Na4MnTe2Cl2 (space group I4/mmm, no. 139) | DFT-PBE (remark: not the ground state) | net magnetic moment: 0.5 μB/atom
Cs2Fe4Zn2O7 (cesium iron zinc oxide) (space group P4_2/mnm, no. 136) | PBE+U | net magnetic moment: 0.0 μB/atom
FeNi2 intermetallic (space group I4/mmm, no. 139), biaxially strained by +2.4% in the (001) plane | DFT-PBE | net magnetic moment: 1.3 μB/atom; vs experiment: unstrained FeNi2 (alloy, Fm-3m): saturation moment per atom = 1.444 μB (2 K, SQUID)
LiFeS2O8 (space group C2/m), +1.5% biaxial strain in the (100) plane | HSEsol | net magnetic moment: 0.4 μB/atom
SrFeOTe (space group Cmcm, no. 63) | PBE+U | net magnetic moment: 1.0 μB/atom
FeAs2CrP6 (space group C2/c, no. 15) | DFT-PBE | net magnetic moment: 0.2 μB/atom
CrTiCN (space group Pmmm, no. 47), under +3% shear between [010] and [001] | DFT-PBEsol | net magnetic moment: 0.0 μB/atom
CsBe3MnF9 (cesium beryllium manganese fluoride) (space group P-6c2, no. 188) | DFT-r2SCAN | net magnetic moment: 0.4 μB/atom
MnGeN2 (space group P3m1, no. 156) | DFT (LDA) (remark: not the ground state) | net magnetic moment: 0.5 μB/atom
Zr8FeCo3 intermetallic (space group C222, no. 21) | DFT-PBE | net magnetic moment: 0.0 μB/atom
IrMnO4 (iridium manganese oxide) (space group Cmmm, no. 65) | DFT-PBEsol (remark: not the ground state) | net magnetic moment: 0.3 μB/atom
BaTiAu4Al4 intermetallic (space group P4mm, no. 99) | DFT-PBE | net magnetic moment: 0.1 μB/atom